DFT results

Sn3Ge3Si6N16 (No. 1), -1.5% biaxial strain parallel to (010) by PET-OMat-S+D3(BJ) (machine-learned potential) → mean atomic volume 12.1 Å³ per atom
InGaAsP (Pmm2) by DFT-PBEsol → unit-cell parameter a 4.051 Å, b-axis lattice constant 4.078 Å, cell length c 5.801 Å, density 5.032 g cm⁻³, mean NN distance 2.450 Å
titanium(IV) bromide (No. 15), +1.2% biaxial strain parallel to (001) by DFT (LDA) → calculated energy band gap 1.62 eV
Bi2Te3 (R-3m), +1.2% biaxial strain in the (0001) plane by PBE+D3(BJ) → calculated energy band gap 0.20 eV; vs experiment: unstrained Bi2Te3 (tetradymite-type, R-3m): band gap = 0.13 eV (300 K)
CoAg (No. 166), ↑↓↑↓ spin stacking of (0001) planes by WC → density of electronic states g(E) within roughly 0.4 eV on either side of the Fermi level 1.192 states/eV per atom, maximum local spin moment 1.771 Bohr magnetons, ΔE vs. the FM-initialized calculation 30.96 meV per Co atom
indium(II) sulfide (No. 12) by DFT (LDA) → mean atomic volume 22.1 Å³ per atom; vs experiment: InS (Pnnm): volume = 23.29 Å³/atom (diffraction)
InAlSb2 (No. 160), shear strain of +2.25% between the [1-100] and [0001] directions by DFT-PBE → mean NN distance 2.738 Å, minimum first-shell distance around Al 2.692 Å, longest Al bond length in the first coordination shell 2.760 Å
Sn4S2SeTe (No. 6), lattice parameters set to Ge4S2SeTe values by r2SCAN+rVV10 → calculated energy band gap 0.00 eV
In2Ga2SSe3 (No. 156), at a pressure of 0.5 GPa by GW (G₀W₀@PBE) → calculated smallest valence-to-conduction band gap at the same k-point 1.404 eV
Y4Sb2Se3 (No. 215) by PET-OMat-S+D3(BJ) (machine-learned potential) → mean atomic volume 35.1 Å³ per atom
Ga2Al2GeO8 (No. 12), +1.2% [001] uniaxial strain by DFT-PBE → electron band mass 0.31 m_e
Zr2AuCuSi4 (P-4m2) by DFT-PBE (remark: doubtful: it includes the strain energy of another functional's geometry) → ΔEf -0.49 eV/atom
PtCuAl (No. 156), lattice parameters set to NiCuAl values by DFT-r2SCAN → density of electronic states g(E) within roughly 0.2 eV on either side of the Fermi level 0.422 states/eV per atom, average Fermi velocity 7.676 10⁵ m/s
lead metaantimonate (No. 146) by DFT-PBEsol → electron band mass 1.04 m_e
KCO2 (No. 55) by revPBE (remark: doubtful) → hole conductivity effective mass (directional harmonic mean) 3.182 m_e
AlBN2 (No. 156) by r2SCAN+D3(BJ) → density of electronic states g(E) within roughly 0.4 eV on either side of the Fermi level 0.221 states/eV per atom
MnPtNiGa (F-43m) by DFT-r2SCAN → magnetic moment per atom 1.16 μB/atom
K2NaWF6 (No. 225) by PW91 → density of electronic states g(E) within roughly 0.2 eV on either side of the Fermi level 1.641 states/eV per atom
1T-hafnium(IV) selenide (No. 164), +0.8% [11-20] uniaxial strain by PET-MAD-S 1.6+D3(BJ) (machine-learned potential) → wavenumber of the lowest-lying optical phonon at the Brillouin zone centre (negative if imaginary) 111.0 cm^-1
Cd2AsI, sheet, on the lattice of Cd2AsBr by PET-OMat-S (machine-learned potential) → wavenumber of the lowest-lying optical phonon at the Brillouin zone centre (negative if imaginary) 32.38 cm^-1
Na2KTlF6 (No. 225) by SevenNet-l3i5 (machine-learned potential) (remark: without LO-TO splitting) → maximum zone-center phonon frequency (no LO-TO splitting) 486 cm^-1
B3NPAs (P3m1) by PET-OMat-S (machine-learned potential) → mean atomic volume 10.6 Å³ per atom
2H-copper(I) gallium oxide by DFT (LDA) (remark: doubtful: it includes the strain energy of another functional's geometry) → ΔEf -1.53 eV/atom
SrPbNb2O6 (No. 123) by SCAN → ΔEf -2.59 eV/atom
lanthanum zirconium oxide (No. 227), -2.4% [001] uniaxial strain, lateral dimensions fixed by DFT (LDA) → hole conductivity effective mass (directional harmonic mean) 0.803 m_e
In2Te3 (Imm2) by PBEsol0 → calculated smallest valence-to-conduction band gap at the same k-point 1.260 eV; vs experiment: In2Te3 (F-43m): smallest direct gap = 1.14 eV (298 K)
MoReS6 (P4/m), at 6 GPa by DFT-PBEsol → density of electronic states g(E) within roughly 0.2 eV on either side of the Fermi level 0.344 states/eV per atom
LaYCuO4 (No. 39), -1.2% biaxial strain parallel to (010) by MACE-MPA-0 (machine-learned potential) → mean atomic volume 13.2 Å³ per atom
ZrGa2-type TiAl2, +1.2% [100] uniaxial strain by PET-OMat-S (machine-learned potential) → mean atomic volume 16.0 Å³ per atom; vs experiment: unstrained TiAl2 (Cmmm): volume = 16.09 Å³/atom (diffraction)
KNaBi2O6 (No. 146) by DFT-PBE → electron band mass 0.42 m_e
Zn4Te3Se (No. 215) by optB88-vdW → electron band mass 0.08 m_e
Cd2SeTe (No. 115) by DFT-PBE → total-energy difference E − E_P-3m1 -108.8 meV per atom